GaAlO<sub>3</sub> (space group Imma, No. 74), external pressure of 9 GPa by DFT (PBE) → volume per atom 9 Å^3/atom
Ga3AlN4 (space group Cm), -3% biaxial strain in the (010) plane by SevenNet-l3i5 (machine-learned potential) → volume per atom 11 Å^3/atom
HfTiN<sub>2</sub> (space group Pmmn, No. 59), -0.75% biaxial strain parallel to (001) by DFT (PBE) → volume per atom 11 Å^3/atom
SnCuO2 (space group P4mm) by DFT-LDA → volume per atom 15 Å^3/atom
MnFe2Pd4Pt5 (space group Pmm2) by SevenNet-l3i5 (machine-learned potential) → volume per atom 15 Å^3/atom
ScBN<sub>2</sub> (space group Amm2, No. 38) by rev-vdW-DF2 → volume per atom 10 Å^3/atom
NiAs-type NiS, uniaxial [1-100] strain of -0.75% by DFT (PBE) → volume per atom 13 Å^3/atom [experiment: unstrained NiS (P63/mmc): volume = 13.60 Å³/atom (diffraction)]
GeSi<sub>3</sub> (space group P2/m, No. 10) by DFT (PBEsol) → volume per atom 21 Å^3/atom
C14 Laves phase ZrRu<sub>2</sub> by PET-OMat-S (machine-learned potential) → volume per atom 17 Å^3/atom [experiment: volume = 16.23 Å³/atom (diffraction)]
LaZn<sub>3</sub>Si<sub>2</sub> (space group P6/mmm, No. 191), P6/mmm before relaxation by DFT (PBE) → volume per atom 18 Å^3/atom
cristobalite-like BPO<sub>4</sub> by BLYP → volume per atom 11 Å^3/atom [experiment: volume = 10.38 Å³/atom (diffraction)]
Ag2HgSn (space group F-43m) by r2SCAN meta-GGA → volume per atom 21 Å^3/atom
Ni<sub>6</sub>GaAl (space group P4/mmm, No. 123), -2% biaxial strain parallel to (001) by DFT (PBEsol) → volume per atom 11 Å^3/atom
In3As2Sb (space group P1), +0.75% biaxial strain in the (010) plane by PET-OMat-S+D3(BJ) (machine-learned potential) → volume per atom 31 Å^3/atom
Hf<sub>2</sub>N (space group P4<sub>2</sub>/mnm, No. 136) by DFT (PBEsol) → volume per atom 15 Å^3/atom
W2Nb3 (space group Fmmm), +1% biaxial strain in the (001) plane by DFT (PBEsol) → volume per atom 17 Å^3/atom
ScGaN2 (space group P3m1) by DFT (PBE) → volume per atom 13 Å^3/atom
MgZnSSe (space group P3m1, No. 156) by DFT (PBEsol) → volume per atom 22 Å^3/atom
MgZnO<sub>2</sub> (space group Pmma, No. 51), -2% biaxial strain parallel to (100) by MACE-MPA-0+D3(BJ) (machine-learned potential) → volume per atom 11 Å^3/atom
Cd5S4Se (space group Cm), +1% biaxial strain in the (010) plane by PET-OMAD-S (machine-learned potential) → volume per atom 26 Å^3/atom
Ga<sub>4</sub>AlAs<sub>4</sub>Sb (space group Imm2, No. 44), uniaxial [001] strain of -1.2% by PBE+D4 → volume per atom 24 Å^3/atom
Ta<sub>3</sub>Ag (space group P2/m, No. 10) by r2SCAN meta-GGA → volume per atom 18 Å^3/atom
Ba3N (space group P63/mcm), +0.5% uniaxial strain along [0001] by PBE+D3 → volume per atom 45 Å^3/atom
WMo (space group Pmm2, No. 25) by DFT (PBEsol) → volume per atom 16 Å^3/atom